With HSE06+D3(BJ), we obtain for TiVPtS6 in Cm, no. 8 a largest spin moment on one atom of 1.176 μB.
Calculations on Ba2FePtN in P4/mmm, no. 123 (under 4 GPa) with r2SCAN+rVV10 (remark: doubtful: differences from other cells or methods may come from unequal k-meshes, smearings or other settings) yield a largest spin moment on one atom of 2.348 μB.
With HSE06, we obtain for HoIn2O4Cl in P4/mmm a largest spin moment on one atom of 3.962 μB.
Calculations on LiMnPO5 in P-1, no. 2 with r2SCAN yield a largest spin moment on one atom of 2.646 μB.
Calculations on Cs3RbRhO4 in Cm, no. 8 (shear strain of +5.4% between the [010] and [100] directions) with PBEsol yield a largest spin moment on one atom of 1.525 μB, an energy relative to the unstrained cell of 2.260 meV/atom and a shear stress of 0.574 GPa.
Calculations on YVNO in P4/mmm, no. 123 with PBEsol yield a largest spin moment on one atom of 2.123 μB.
With MS0, we obtain for Ba2MnMoO6 in Fm-3m (remark: doubtful) a largest spin moment on one atom of 2.241 μB. When Ba2MnMoO6 (Fm-3m) is measured, the ordered moment is 4.04 μB (cubic rock-salt-ordered double perovskite, powder, for Mn, neutron diffraction).
With rMS-RPBEl, we obtain for Mg2MnCl6 in C2/m, no. 12 (AFM, alternating (001) planes) a largest spin moment on one atom of 4.525 μB.
With r2SCAN, we obtain for CoWF6 in R-3, no. 148 (constrained to the CoCrF6 lattice) a largest spin moment on one atom of 2.687 μB.
Calculations on MnS6F2 in C2/m, no. 12 (AFM, alternating (110) planes) with DD-r2SCANH yield a largest spin moment on one atom of 4.617 μB.
With PBEsol, we obtain for Fe3Sn2Ge in P6/mmm, no. 191 (120° spin structure) a largest spin moment on one atom of 1.473 μB and an energy relative to the parallel start of 192.7 meV per Fe atom.
Calculations on Co4P6N12S in I-43m with TASK (remark: not the ground state) yield a largest spin moment on one atom of 2.575 μB.
With PBE0, we obtain for NiCO5 in P1, no. 1 (FM configuration) a largest spin moment on one atom of 1.619 μB.
With rVV10, we obtain for UO2Br in Cmcm, no. 63 a largest spin moment on one atom of 0.862 μB.
Calculations on HgMnSSe in Cm (on the lattice of HgZnSSe) with r2SCAN yield a largest spin moment on one atom of 4.395 μB.
Calculations on C14H24N2NiO15P4 in C2/c, no. 15 ((001)-plane biaxial strain: +2%) with SCAN+rVV10 yield a largest spin moment on one atom of 1.683 μB.